Computed values

Calculations on Au₂AgZn in #6 with r²SCAN yield a volume of 16.7 Å³ per atom.
With r²SCAN, we obtain for L12 Fe₃Pt (biaxially strained by +2.4% in the (110) plane, cell otherwise fixed) a mean distance to the nearest neighbour of 2.648 Å, a shortest distance from Pt to its first shell of neighbours of 2.648 Å and a longest distance from Pt to its first shell of neighbours of 2.711 Å.
With GGA-PBEsol, we obtain for AgSr₂Br₅ in #15 an elastic Debye temperature of 161.2 K.
Calculations on PbGe₅Si₂ in #25 with HSE yield a bulk modulus of 69 GPa.
Calculations on In₂GaAl₂As₅ in #44 with r²SCAN yield a volume of 25.0 Å³ per atom.
With GGA-PBEsol, we obtain for Cs₂SnCl₂I₂ in #139 a hole mass (harmonic mean over directions) of 0.229 m_e, a shear modulus (Hill average) of 6.46 GPa, a Young's modulus (Hill average) of 17.03 GPa, an elastic constant C11 of 39.45 GPa and an elastic constant C12 of 9.28 GPa.
With HSE12s, we obtain for As₃PTe₆ in #6 (remark: doubtful: the cells may differ in a second way, such as a distortion that only some of them made, so their differences needn't come from the stated change) a theoretical band gap of 0.30 eV.
With MACE-MPA-0 (machine-learned potential), we obtain for Au₇Ge in #225 a bulk modulus of 118 GPa.
Calculations on LiCu3TiTe4 in P-43m with WC yield a lowest optical phonon at the zone centre (negative if imaginary) of 54.70 cm⁻¹.
With GGA-PBEsol, we obtain for V₄Cr₂N₃ in #5 (cell parameters taken from Nb₂V₄N₃) a lowest optical phonon at the zone centre (negative if imaginary) of 141.2 cm⁻¹.
With GGA-PBEsol, we obtain for CsRbHfCl₂I₄ in #8 a highest zone-centre vibration of the computed cell of 291.0 cm⁻¹ and an energy of mixing from Rb2HfCl2I4 and Cs2HfCl2I4 in the C2/m structure of 1.092 meV/atom.
Calculations on SrPt₂ZnGa in #119 with HSE yield a theoretical band gap of 0.00 eV.
With GGA-PBEsol, we obtain for Ca₂CdO₃ in #71 a volume of 14.1 Å³ per atom.
Calculations on CsKPb₂O₃ in #5 with PBEsol+D3 yield a volume of 23.1 Å³ per atom.
With MACE-MPA-0 (machine-learned potential), we obtain for InGa₂BSb₄ in #6 (remark: without LO-TO splitting) a highest zone-center phonon of 409 cm⁻¹.
Calculations on GaAl₃BAs₅ in #160 (biaxial ε_∥ = -1.5%, (0001) plane) with HSE (remark: without LO-TO splitting) yield a highest zone-center phonon of 647 cm⁻¹.
Calculations on Ca₃SeC₃ in #187 with WC (remark: without LO-TO splitting) yield a highest zone-center phonon of 1730 cm⁻¹.
Calculations on Ga₂AlB₃N₂P₄ in #8 (biaxial ε_∥ = -0.75%, (001) plane) with HSE yield a lattice constant a of 17.27 Å, a lattice constant b of 3.271 Å, a lattice constant c of 5.813 Å, a density of 3.745 g/cm³, a mean distance to the nearest neighbour of 1.862 Å and a shortest distance from Al to its first shell of neighbours of 2.201 Å.
Calculations on Ga4PAs3 in R3m with r²SCAN yield a lattice constant a of 3.968 Å, a lattice constant c of 38.90 Å, a density of 5.021 g/cm³ and a mean distance to the nearest neighbour of 2.416 Å.
Calculations on Ag3Ga in Pm-3m with HSE (remark: doubtful: it includes the strain energy of another functional's geometry) yield a formation energy of 0.00 eV per atom.
Calculations on rucklidgeite (PbBi₂Te₄) with SCAN+rVV10 yield a volume of 34.1 Å³ per atom.
With PET-OMat-S+D3(BJ) (machine-learned potential), we obtain for GeBiSe₃ in #148 (remark: without LO-TO splitting) a highest zone-center phonon of 307 cm⁻¹.
In experiments on V2O (monoclinic), the formation enthalpy is -458 kJ/mol (298 K). With LAK, we obtain for V₂O in #164 a formation energy of -1.38 eV per atom.
With DFT-LDA, we obtain for Mg₂Cd₃S₃Te₂ in #160 a volume of 27.3 Å³ per atom.
Calculations on B5N4P in I-4 (+1.6% uniaxial strain along [001]) with HSE yield a theoretical smallest direct gap of 4.781 eV.
With MVS, we obtain for PbGeSeTe in R3m an electron effective mass of 0.17 electron masses.
Measurements on MoTe2 (P63/mmc) find a smallest direct gap of 1.06 eV (roughly, as the A exciton's energy, at an unstated temperature, by spectroscopic ellipsometry, on exfoliated multilayer flakes). With HSE, we obtain for molybdenum(IV) telluride (MoTe₂) in #187 (biaxial ε_∥ = +3%, (0001) plane) a theoretical smallest direct gap of 1.290 eV.
With M06-SX, we obtain for HgMg₃Se₃Te in #156 a theoretical band gap of 1.41 eV.
Calculations on Ca₂LaTaO₆ in #12 (+3.38% [100]/[010] shear strain) with DD-r2SCANH+SOC yield a theoretical smallest direct gap of 6.154 eV.
Calculations on BaBi₂B₂O₇ in #155 with AM05 yield a volume of 14.5 Å³ per atom.
Calculations on Mg₂Zn₂S₃Te in #156 with PET-OMAD-S (machine-learned potential) yield a shear modulus (Hill average) of 20.50 GPa, a Young's modulus (Hill average) of 54.79 GPa, an elastic constant C11 of 82.46 GPa, an elastic constant C12 of 43.65 GPa, an elastic constant C13 of 37.03 GPa and an elastic constant C33 of 103.3 GPa.
Calculations on Zn₂HfSnO₆ in #146 with r²SCAN yield a highest zone-centre vibration of the computed cell of 659.8 cm⁻¹ and an energy of mixing from ZnSnO3 and ZnHfO3 in the R-3 structure of 19.87 meV/atom.